Calculated properties

When orthorhombic lanthanum tantalate (No. 61) is calculated with r²SCANh, the atomic volume is 13.8 Å³/atom. As measured, it has a volume of 13.66 Å³/atom (diffraction). We ran r²SCAN+rVV10 on triclinic NaB₅N₅(PF₆) (No. 1) and found that its atomic volume is 11.6 Å³/atom. When rhombohedral KFe(SeO₃)₂ (No. 148) is calculated with r²SCAN+U, the atomic volume is 15.4 Å³/atom. When cubic ZnIn2S4 (Fd-3m) is calculated with DFT-HSE06, the atomic volume is 21.5 Å³/atom. When ZnIn2S4 (Fd-3m) is measured, the volume is 21.21 Å³/atom (diffraction). When rhombohedral Sc₃ON (No. 148) is calculated with DFT-r2SCAN, the atomic volume is 13.7 Å³/atom. We ran r²SCAN+rVV10 on triclinic NaB₇N₇(H₂PO₂) (No. 2) and found that its atomic volume is 10.1 Å³/atom. We ran DFT-r2SCAN on PdBr2 (Pnma) and found that its atomic volume is 29.3 Å³/atom. When PdBr2 (C2/c) is measured, the volume is 27.39 Å³/atom (diffraction). We ran DFT-r2SCAN on 2H-CuCoO₂ and found that its atomic volume is 9.8 Å³/atom. As measured, CuCoO2 (R-3m) has a volume of 10.05 Å³/atom (diffraction). When CsRbCdSnTe4 (P-42c) is calculated with r²SCAN+rVV10, the atomic volume is 37.3 Å³/atom. When La2BeO4 (P21/c) is calculated with DFT-r2SCAN, the atomic volume is 12.7 Å³/atom. When trigonal sodium strontium sulfide (Na₂SrS₂) (No. 164) is calculated with DFT-HSE06, the atomic volume is 24.6 Å³/atom. We ran DFT-r2SCAN on orthorhombic titanium tin oxide (Ti₃Sn₂O₁₀) (No. 60) and found that its atomic volume is 11.3 Å³/atom. When hexagonal vanadium aluminum boride (V₃AlB₈) (No. 187) is calculated with DFT-r2SCAN, the atomic volume is 8.4 Å³/atom. When SnGe (F-43m) is calculated with r²SCAN+rVV10, the atomic volume is 28.4 Å³/atom. When NaPtH3 (Cmcm) is calculated with DFT-r2SCAN, the atomic volume is 10.3 Å³/atom. We ran DFT-r2SCAN on La2O (P4/mmm) and found that its atomic volume is 23.1 Å³/atom.